We ran MEAM (force field) on Pt2Mo-type VNi2 in Immm (+1.6% biaxial strain in the (010) plane) (remark: doubtful: it relaxed to a cell whose proportions differ from the given one's by over 8%) and found that its V/N is 12.5 Å3/atom. Experimentally, unstrained VNi2 (Immm) has a volume of 11.57 Å³/atom (diffraction).
When ordered Cd0.25Zn0.75Se0.25Te0.75 in No. 160 is calculated with BEEF-vdW, the V/N is 30.3 Å3/atom.
We ran PET-OMat-S (machine-learned potential) on MoWTaN3 in No. 146 and found that its V/N is 10.5 Å3/atom.
We ran hybrid DFT (HSE06) on In2Pt2Sr in No. 139 and found that its V/N is 23.3 Å3/atom.
We ran PET-OMat-S (machine-learned potential) on ordered Cd0.5Hg0.5BiAs in No. 6 and found that its V/N is 28.5 Å3/atom.
We ran SevenNet-l3i5+D3(BJ) (machine-learned potential) on ordered In0.5Ga0.5S0.75Se0.25 in No. 160 and found that its V/N is 24.9 Å3/atom.
When IrSb in No. 194 is calculated with DFT (PBEsol), the V/N is 19.3 Å3/atom.
We ran DFT (PBEsol) on TiVMoCo in Imm2 and found that its V/N is 13.2 Å3/atom.
When NbHf3CN3 in No. 71 is calculated with PET-MAD-S 1.6 (machine-learned potential), the V/N is 11.6 Å3/atom.
When Ga2GeTe in No. 122 ((001) biaxial strain, ε = +3%) is calculated with CAM-B3LYP, the V/N is 27.7 Å3/atom.
When ZnBa2SeO6 in No. 225 is calculated with hybrid DFT (HSE06), the V/N is 12.6 Å3/atom.
When carbon dioxide in No. 167 is calculated with HSE06+D3(BJ), the V/N is 15.5 Å3/atom. Experiment gives CO2 (Pa-3) a volume of 14.82 Å³/atom (150 K, diffraction).
We ran PET-OMat-S (machine-learned potential) on In4ZnP4Se in No. 160 and found that its V/N is 26.0 Å3/atom.
When ordered HgBr1.5I0.5 in No. 25 is calculated with DFT (LDA), the V/N is 32.6 Å3/atom.
When ZnCaLi2Rb2Se4 in No. 21 is calculated with r2SCAN+D3(BJ)-ATM, the V/N is 27.0 Å3/atom.
When Al5InAs3P3 in No. 156 is calculated with r2SCAN+D3(BJ), the V/N is 22.3 Å3/atom.
When Hf2ScMgN in No. 123 is calculated with optB88-vdW, the V/N is 17.8 Å3/atom.
When TiGe3O8 in No. 21 is calculated with PET-MAD-S 1.6 (machine-learned potential), the V/N is 10.6 Å3/atom.
When Mg2Hg2Se3Te in P3m1 (+2% biaxial strain in the (0001) plane) is calculated with r2SCAN+D4, the V/N is 30.0 Å3/atom.
When ordered Mg0.5Zn0.5O in No. 164 (under 20 GPa) is calculated with vdW-DF-cx, the V/N is 8.8 Å3/atom.
We ran PET-OMat-S (machine-learned potential) on SnCdAsSb in No. 160 and found that its V/N is 33.0 Å3/atom.
When GaBNAs in No. 187 ((0001) biaxial strain, ε = -1%) is calculated with PET-OMAD-S+D3(BJ) (machine-learned potential) (remark: doubtful: it relaxed to a cell whose proportions differ from the given one's by over 8%), the V/N is 14.9 Å3/atom.
When CuCs5O2Te in No. 123 (under 1 GPa) is calculated with r2SCAN+D3(BJ)-ATM, the V/N is 35.6 Å3/atom.
When Cd3BeS2Te2 in No. 8 is calculated with vdW-DF3-opt1, the V/N is 25.8 Å3/atom.